Calculated properties

In experiments on FeNi (P4/mmm), the volume is 11.49 Å³/atom (diffraction).
Q: What does EAM (force field) give for FeNi (No. 187)?
A: The volume is 11.3 Å³ per atom.

Q: What does LDA give for Co$_{2}$W (No. 164)?
A: The volume is 11.7 Å³ per atom.

Task: estimate the MACE-MPA-0 (machine-learned potential) result for PdCo$_{3}$ (No. 12) (-0.75% isotropic strain within the (001) plane).
Answer: volume 12.1 Å³ per atom

Task: estimate the PBEsol result for NaYZr2O6 (Pmm2).
Answer: volume 14.6 Å³ per atom

Task: estimate the MACE-MPA-0+D3(BJ) (machine-learned potential) result for Zn$_{4}$GeSiO$_{8}$ (No. 82).
Answer: volume 12.0 Å³ per atom

Task: estimate the PBE result for Cd$_{2}$RhMn (No. 225) (under 1.5 GPa).
Answer: volume 16.9 Å³ per atom

Task: estimate the LDA result for ReFe9 (P-6m2).
Answer: volume 10.2 Å³ per atom

Q: What does PBEsol give for LiSbTe$_{2}$ (No. 12)?
A: The volume is 27.4 Å³ per atom.

Q: What does MACE-MPA-0 (machine-learned potential) give for Sn$_{2}$Mn$_{3}$Ta$_{3}$ (No. 187)?
A: The volume is 17.3 Å³ per atom.

When unstrained RuSrO3 (Pnma) is measured, the volume is 12.08 Å³/atom (diffraction).
Task: estimate the PBEsol result for tetragonal perovskite RuSrO$_{3}$ (No. 140) (+0.75% isotropic strain within the (001) plane).
Answer: volume 12.0 Å³ per atom

Q: What does MACE-MPA-0 (machine-learned potential) give for NaP$_{2}$BiSe$_{6}$ (No. 4) (-1% isotropic strain within the (001) plane)?
A: The volume is 26.9 Å³ per atom.

Q: What does PET-OMat-S (machine-learned potential) give for SnHg$_{2}$S$_{3}$ (No. 164)?
A: The volume is 22.5 Å³ per atom.

Task: estimate the PBE+D3(BJ) result for Al$_{2}$PbSiO$_{6}$ (No. 164).
Answer: volume 11.5 Å³ per atom

Task: estimate the PET-OMAD-S (machine-learned potential) result for PbSnSi (No. 8).
Answer: volume 31.1 Å³ per atom

As measured, unstrained Mn2P2O7 (C2/m) has a volume of 11.45 Å³/atom (diffraction).
Q: What does AM05 give for thortveitite-type Mn2P2O7 (C2/m) (-1% biaxial strain in the (100) plane)?
A: The volume is 11.2 Å³ per atom.

Task: estimate the PBEsol result for Pt3S4 (Fd-3m).
Answer: volume 17.5 Å³ per atom